Calculated properties

Formula & Space group & System & experiment & Method & Remark & Result \\
\hline
ordered GaSb0.25As0.75 & P3m1 & germanium-on-gallium substitution (Ge_Ga) (site 3 of 4), 1/16 substitution & - & PBEsol0 & doubtful & net spin magnetization integrated over the cell 0.000 μB; highest spin magnetic moment among all atomic sites 0.000 μB \\
Zr5AlSn3 & P63/mcm & - & volume 21.16 Å³/atom (diffraction) & PET-MAD-S 1.6 (machine-learned potential) & - & mean atomic volume 21.5 Å3/atom \\
ordered PtSSe0.5Te0.5 & Pm & - & - & r2SCAN+rVV10 & - & electronic DOS in a window of about ±0.4 eV centered on the Fermi energy 0.230 states/eV per atom \\
ThRu2 & I41/amd & Co substituting for Ru, under +1% of biaxial strain in the (001) plane, 1 in 16 & - & GGA-PBEsol & - & a-axis lattice constant 5.406 Å; lattice constant c 7.371 Å; mean distance between the dopant and its 6 nearest neighbours 2.614 Å; change in average atomic volume -0.832 % \\